Computed values

The (10-10) surface of MoIr3 (P63/mmc) (9.5 Å film) was studied in HSE, where its computed energy gap equals 0.00 eV.
Pd3Te2 (Ibam) was studied in HSE12, where its computed energy gap equals 0.00 eV.
Within optB88-vdW, tetragonal Ti₂Pd₂GaBi (110) (I-42d) (6.5 Å thin film) is found to have a computed energy gap of 0.00 eV.
Within r²SCAN, rhombohedral Sr₂AsCl (11-20) (R-3m) (4.5 Å thin film) is found to have a computed energy gap of 1.51 eV.
monoclinic Cu₃AgCd₂Si₂Te₈ (C2) was studied in HSE, where its computed energy gap equals 1.23 eV.
rhombohedral ZrSHBr (R3m) was studied in LDA, where its computed energy gap equals 1.84 eV.
Within r2SCAN+D3(BJ), orthorhombic BaSnS₃ (001) (Pnma) (7.3 Å thin film) is found to have a computed energy gap of 1.32 eV.
tetragonal Au₃InSb₂ (001) (I4/mmm) (8.6 Å thin film) was studied in r²SCAN, where its computed energy gap equals 0.00 eV.
monoclinic PdAgO₂ (P2/m) was studied in GGA-PBEsol, where its computed energy gap equals 0.00 eV.
A nanosheet of trigonal GeBiTe₃ (P-31m) (4 ML) was studied in r2SCAN+D3(BJ), where its computed energy gap equals 0.77 eV.
Within HSE, the (110) surface of Sc2TiZn3 (P4/mmm) (9.1 Å film) is found to have a computed energy gap of 0.00 eV.
monoclinic AcHO₂ (P2₁/m) was studied in HSEsol, where its computed energy gap equals 4.56 eV.
V9Mo2 (C2/m) was studied in vdW-DF3-opt2, where its computed energy gap equals 0.00 eV.
Within TPSSh, orthorhombic Ti₃Pt₂NiGe₃ (Imm2) is found to have a computed energy gap of 1.12 eV.
Within vdW-DF-cx, the (111) surface of MnIr3 (Pm-3m) (4.4 Å film) is found to have a computed energy gap of 0.00 eV.
Within HSE, monoclinic Ga₂NP (010) (Cm) (5.3 Å thin film) is found to have a computed energy gap of 1.78 eV.
orthorhombic scandium(III) telluride (100) (Fddd) (8.1 Å thin film) was studied in HSE, where its computed energy gap equals 1.24 eV.
Within HSE, a thin film exposing the (010) face of BaIr₂Sn₂ (ca. 12 Å thick, in the ordered crystal's own setting, outermost Sn sites occupied by Ge) is found to have a computed energy gap of 0.00 eV.
Within GGA-PBEsol, rhombohedral PdRhSe₃ (10-10) (R-3) (3.7 Å thin film) is found to have a computed energy gap of 0.26 eV.
tetragonal gallium antimonide (100) (I-4m2) (5.5 Å thin film) was studied in GGA-PBEsol, where its computed energy gap equals 0.00 eV. When bulk GaSb (phase not stated) is measured, the band gap is 0.7 eV (direct, Γ15v-Γ1c transition).
A (10-11) film of Au3SnBi3 (about 14 Å thick (on the ordered crystal's own axes), with Pb for the outermost Bi) was studied in HSE, where its computed energy gap equals 0.00 eV.
Within GFN1-xTB (tight binding), orthorhombic CSi₃ (Cmme) is found to have a computed energy gap of 0.00 eV.
orthorhombic Au₂In (Cmc2₁) was studied in HSE, where its computed energy gap equals 0.00 eV.
Within r²SCAN, cubic TiW₂Mn (F-43m) is found to have a computed energy gap of 0.00 eV.
The (110) surface of AuZn4Ga (P4/mmm) (4.8 Å film) was studied in HISS, where its computed energy gap equals 0.00 eV.
Within HSE, tetragonal silver aluminum selenide (P4₂/m) is found to have a computed energy gap of 3.58 eV. In experiments on AgAlSe2 (I-42d), the band gap is 2.55 eV.
Zn2HfO4 (C2/m) was studied in WC, where its computed energy gap equals 2.74 eV.
monoclinic Ag₂MnCr₂S₆ (C2/m) was studied in HISS, where its computed energy gap equals 0.95 eV.
monoclinic Sb₂STe₂ (P2/m) was studied in LDA, where its computed energy gap equals 0.00 eV.
Within r²SCAN, orthorhombic SrRu₂Ge₂ (001) (Fddd) (9.7 Å thin film) is found to have a computed energy gap of 0.00 eV.
Within HSE, monoclinic Mg₂Ga₂Al₃ (010) (C2/m) (10.1 Å thin film) is found to have a computed energy gap of 0.00 eV.
rhombohedral Pt₃Ag (11-20) (R-3m) (5.5 Å thin film) was studied in HSE, where its computed energy gap equals 0.00 eV.